r²SCAN+D4 gives La2 O3 (space group P$\bar{3}$m1) (under biaxial strain of +1.2% in the (10$\bar{1}$0) plane) (remark: without LO-TO splitting) a highest zone-center phonon of 441 cm-1. When unstrained La2 O3 (P-3m1) is measured, the highest zone-centre phonon is 408 cm⁻¹ (single crystal, Raman spectroscopy).
GGA-PBE gives F6 Rb1 Sn1 Tl1 (space group P3m1) a density of 5.240 g/cm³, a mean distance to the nearest neighbour of 2.237 Å, a lattice constant a of 6.193 Å, a lattice constant c of 4.987 Å and a mean distance from the Rb site to its 9 nearest neighbours of 3.091 Å.
r²SCAN predicts that Fe2 Mn1 Ni6 Pt3 (space group Pmm2) (+4.5% [001]/[100] shear strain) has a magnetic moment of 1.32 μB/atom.
CHGNet 0.3.0 (machine-learned potential) gives defect chalcopyrite CdGa2Te4 (space group I-4) (+1.2% biaxial strain in the (001) plane) a volume of 34.3 Å³/atom. In the lab, unstrained CdGa2Te4 (I-4) shows a volume of 31.32 Å³/atom (diffraction).
PBE+U predicts that Cd1 Co1 O3 (space group P4/mmm) has a magnetic moment of 0.48 μB/atom.
GGA-PBEsol predicts that As1 Co1 (space group P6$_{3}$/mmc) has a longitudinal speed of sound in a polycrystal of 5.944 km/s, a transverse speed of sound in a polycrystal of 3.153 km/s and an elastic Debye temperature of 443.7 K. As measured, As1 Co1 (orthorhombic MnP-type, Pnma) has a Debye temperature of 397 K (single crystal, calorimetric, heat capacity).
GGA-PBE predicts that Ag2 In1 Sc1 (space group Fm$\bar{3}$m) has a density of states within about 0.2 eV of the Fermi level of 0.410 states/eV per atom, a mean Fermi velocity of 6.082 10⁵ m/s, a Drude plasma energy (mean over directions) of 4.547 eV and a resistivity times mean free path, ρλ (mean over directions) of 14.90 10⁻¹⁶ Ω m².
DFT-LDA gives Sr2ScTaO6 (space group P4/mmm) (+5.4% shear strain between [110] and [001]) an energy relative to the unstrained cell of 9.123 meV/atom and a shear stress of 4.276 GPa.